First-principles data

| formula | symmetry | lab value | method | remark | result |
|---|---|---|---|---|---|
| Na2WO4 | Fd-3m | formation enthalpy -369 kcal/mol (298 K) | revPBE+D3 | - | formation energy per atom -2.14 eV/atom |
| Ti2AlC MAX phase | - | - | PBEsol | - | formation energy per atom -0.75 eV/atom |
| portlandite Ca(OH)2 | - | highest zone-centre phonon 3640 cm⁻¹ (portlandite, powder, FTIR transmittance in KBr pellet) | r²SCAN0 | without LO-TO splitting | highest optical phonon frequency at Γ 3925 cm^-1 |
| NaV2O4 | C2/c | - | PBE0 | - | calculated energy gap 2.18 eV |
| NiCr2O4 | Fd-3m | a = 8.317 Å (spinel, X-ray diffraction) | optB88-vdW | - | a-axis lattice constant 8.311 Å |
| LiBaB9O15 | R-3c | - | r²SCAN0 | - | calculated min. direct gap 8.45 eV |
| MAX-phase Cr2AlC | - | a = 2.86, c = 12.82 Å (H phase) | PBEsol | - | a-axis lattice constant 2.812 Å; lattice parameter c 12.598 Å |
| Rh2O3 | R-3c | a = 5.11, c = 13.83 Å (D5_1 type (corundum)) | revPBE | - | a-axis lattice constant 5.203 Å; lattice parameter c 14.125 Å |
| LuCo3B2 | P6/mmm | volume 10.77 Å³/atom (diffraction) | revPBE+D3 | - | V/N 10.3 Å^3/atom |
| B2 RuGa | Pm-3m | a = 3.01 Å (CsCl type) | rev-vdW-DF2 | - | a-axis lattice constant 3.014 Å |
| KFeO2 | Pbca | a = 5.577, b = 11.227, c = 15.89 Å (diffraction, on the paper's own axes) | PBEsol | - | a-axis lattice constant 5.517 Å; unit-cell edge length b 11.076 Å; lattice parameter c 15.789 Å |
| γ-CuI | - | zone-centre LO phonon 18.7 meV, or 151 cm⁻¹ (zincblende, 4 K) | RPBE | - | highest Γ-point phonon frequency including LO-TO splitting 124 cm^-1; wavenumber of the LO mode at the zone centre 124 cm^-1 |